Simulation summary

Calculations on rock-salt silver chloride (Fm-3m, cubic) (+1.12% shear strain between [110] and [001]) with PBEsol0 yield a calculated smallest direct gap of 4.659 eV. In experiments on unstrained AgCl (Fm-3m), the smallest direct gap is 5.1 eV (roughly, at an unstated temperature, from the absorption edge).
Calculations on Al4P3As (I-42m, tetragonal) with PBE0 yield a calculated smallest direct gap of 2.914 eV.
With PBE+D3(BJ), we obtain for SnMoS3Se (P3m1, trigonal) (at 6 GPa) (remark: doubtful: the gap is so narrow that the bands may be crossed or inverted) a calculated smallest direct gap of 1.275 eV.
With DFT-r2SCAN, we obtain for 3R-copper aluminum oxide (-0.8% biaxial strain in the (0001) plane) a calculated smallest direct gap of 2.873 eV.
Calculations on Mg2CdSnS4 (Pmm2, orthorhombic) with rev-vdW-DF2 yield a calculated smallest direct gap of 0.299 eV.
Calculations on Sn2GeSiO8 (Pm, monoclinic) with DFT-HSE06 yield a calculated smallest direct gap of 3.336 eV.
Calculations on galena (lead sulfide) (Fm-3m, cubic) (at 1.5 GPa) with rSCAN yield a calculated smallest direct gap of 0.563 eV. As measured, PbS (rocksalt, Fm-3m) at ambient pressure has a smallest direct gap of 0.41 eV (300 K, direct).
With GW (G0W0@PBE), we obtain for barium titanate (BaTiO3) (Pm-3m, cubic) (on the lattice of SrTiO3) a calculated smallest direct gap of 3.264 eV. Experiment gives unstrained BaTiO3 (Pm-3m) a band gap of 3.41 eV (thermal gap from high-temperature equilibrium conductivity (above 600 C), conductivity minimum vs PO2).